Calculated properties

rSCAN gives Sr2ScNbO6 in P4/mmm, #123 a calculated energy band gap of 1.13 eV.

PBE+D3(BJ) gives PbHgSeTe in R3m an electron effective mass of 0.45 m_0.

DFT-PBEsol gives Mg2HgIn2Pb in Pm, #6 (-3% (010) biaxial strain) an average DOS within approximately ±0.4 eV of the Fermi level of 0.413 states/eV per atom and a mean biaxial stress (tension positive) of -1.685 GPa.

DFT-r2SCAN predicts that Pd3Nb2Se8 in Pbam, #55 (-1% (001) biaxial strain) has an average volume per atom of 23.0 Å³ per atom.

MACE-MPA-0 (machine-learned potential) gives Sc2RuBiO6 in R3, #146 (-0.75% (0001) biaxial strain) a strain energy of 0.837 meV atom⁻¹ and a mean biaxial stress (tension positive) of -1.399 GPa.

PET-OMat-S (machine-learned potential) gives Fe (iron) in Fm-3m, #225 a B0 of 108 GPa. In experiments on Fe (Im-3m), the bulk modulus is 170 GPa (293 K).

DFT-PBE gives rock-salt zinc oxide in Fm-3m, #225 (strained +1.5% in shear between [110] and [001]) a lowest ω_opt(Γ) (< 0 if imaginary) of 207.6 cm⁻¹, a mean electronic dielectric constant ε∞ of 5.537 and a long-wavelength refractive index n∞ averaged over polarisation directions of 2.353. In experiments on unstrained ZnO (P63mc), the electronic permittivity is 3.7 and the refractive index is 2.029 (at 589 nm).

MACE-MPA-0 (machine-learned potential) gives Ag3BiO3 in R3c a stiffness matrix element C44 of 6.88 GPa, a νH of 0.386, a polycrystalline longitudinal elastic wave velocity vl of 1.992 km/s, a polycrystalline transverse sound velocity of 0.859 km/s and a Debye temperature ΘD from the average sound velocity of 109.9 K.

PET-MAD-S 1.6 (machine-learned potential) gives In2Ga2AlAs5 in R3m (+2.4% shear strain between [11-20] and [1-100]) a strain energy of 1.621 meV atom⁻¹ and a shearing stress of 0.856 GPa.

HSEsol gives CO2 in P6222 (at 6 GPa) a calculated energy band gap of 8.49 eV.

DFT-PBE gives Zr3TiZnAl3 in Pm, #6 (remark: doubtful) a N(EF) of 0.855 states/eV per atom.

MACE-MPA-0 (machine-learned potential) predicts that TaV2CN2 in P3m1 (remark: without LO-TO splitting) has a highest Γ-point phonon frequency of 485 cm⁻¹.

DFT-PBEsol predicts that Cd3MgSn2O8 in Pm, #6 has an electron effective mass of 0.18 m_0.

DFT-PBE predicts that Tb3Al in Pm-3m, #221 has an average volume per atom of 26.6 Å³ per atom.

DFT-r2SCAN predicts that CePdGa6 in P4/mmm, #123 (-3% (100) biaxial strain) has a unit-cell edge length c of 7.573 Å, a density of 7.704 g/cm³, a mean distance to the closest neighbouring atom of 2.550 Å, a minimum first-shell coordination distance d_min of Pd of 2.511 Å, a largest Pd–ligand distance in the first coordination shell of 2.584 Å and an out-of-plane strain normal to (100) of 3.302 %. As measured, unstrained CePdGa6 (layered tetragonal, P4/mmm) has a = 4.345, c = 7.917 Å (single crystal X-ray diffraction).

mBJ gives ordered Sn0.75Si0.25O2 in P2, #3 a calculated minimum direct energy gap of 3.142 eV.

DFT (LDA) predicts that MoReS2Se2 in P3m1, #156 (remark: doubtful: it includes the strain energy of another functional's geometry) has a formation energy from the elements of -0.61 eV atom⁻¹.

PET-MAD-S 1.6 (machine-learned potential) predicts that TaZr3Si3Ge in Pm, #6 has a B0 of 143 GPa.

SCAN gives WV3O8 in C2/m an average DOS within approximately ±0.4 eV of the Fermi level of 0.347 states/eV per atom, a spin polarisation of the electronic states near the Fermi level of 97.50 % and a maximum site-projected spin moment of 1.621 μB.

MS2 gives Sn (tin) in Imma, #74 (remark: doubtful: it includes the strain energy of another functional's geometry) an energy relative to the Pm-3m phase of -68.33 meV atom⁻¹.

DFT-PBEsol predicts that IrCoNi2Al4 in Pmmm, #47 has a formation energy from the elements of -0.69 eV atom⁻¹.

DFT-PBE predicts that FePtPdNi in Pmmm, #47 (under uniaxial strain of +2% in the [010] direction) has an average volume per atom of 13.7 Å³ per atom.

DFT-PBE gives NiAgIn4 in I422, #97 (-0.5% (001) biaxial strain) an out-of-plane strain normal to (001) of 0.631 %.

DFT-HSE06 predicts that GeSi3 in P3m1 has a calculated minimum direct energy gap of 1.361 eV.